When Sn3WO6 in C2/c is calculated with HSE, the cell volume per atom is 16.8 Å3/atom.

We ran r2SCAN+U on V5FePbO11 in Cmc2_1 and found that its cell volume per atom is 10.8 Å3/atom.

We ran r²SCAN on Ta2B in P-3m1 (spin polarization neglected) and found that its cell volume per atom is 14.5 Å3/atom. As measured, Ta2B (I4/mcm) has a volume of 13.56 Å³/atom (diffraction).

We ran r2SCAN+rVV10 on CuLaSb2 in P4/nmm and found that its cell volume per atom is 24.7 Å3/atom.

When V3AgO8 in P2_1/m is calculated with HSE, the cell volume per atom is 13.1 Å3/atom.

When CrYbO3 in Pnma is calculated with r2SCAN+U, the cell volume per atom is 10.7 Å3/atom.

When CuVO7Se2 in P2_1/c is calculated with r2SCAN+U+rVV10, the cell volume per atom is 13.0 Å3/atom. In experiments on it, the volume is 13.36 Å³/atom (diffraction).

We ran r²SCAN on PdCoP in P4/nmm and found that its cell volume per atom is 12.4 Å3/atom.

We ran r²SCAN on Cu13Li3 in Amm2 and found that its cell volume per atom is 11.6 Å3/atom.

When MoUO6 in P2_1/c is calculated with r2SCAN+rVV10, the cell volume per atom is 15.6 Å3/atom. Experiment gives MoUO6 (P21/c) a volume of 16.21 Å³/atom (diffraction).

When La6As5Se in C2/m is calculated with r²SCAN, the cell volume per atom is 29.6 Å3/atom.

We ran r²SCAN on Sc2SbTe in P6_3/mmc and found that its cell volume per atom is 25.6 Å3/atom.

We ran r2SCAN+rVV10 on PdHfTe2 in P21/c and found that its cell volume per atom is 26.9 Å3/atom.

We ran HSE06+D3 on wurtzite LiBr in P6_3mc and found that its cell volume per atom is 23.4 Å3/atom. In the lab, LiBr (Fm-3m) shows a volume of 20.81 Å³/atom (diffraction).

When CuHf in P4/nmm (spin polarization neglected) is calculated with r2SCAN+rVV10, the cell volume per atom is 16.5 Å3/atom.

When Zn16Cd16Se31S in Imm2 is calculated with HSEsol, the cell volume per atom is 24.9 Å3/atom.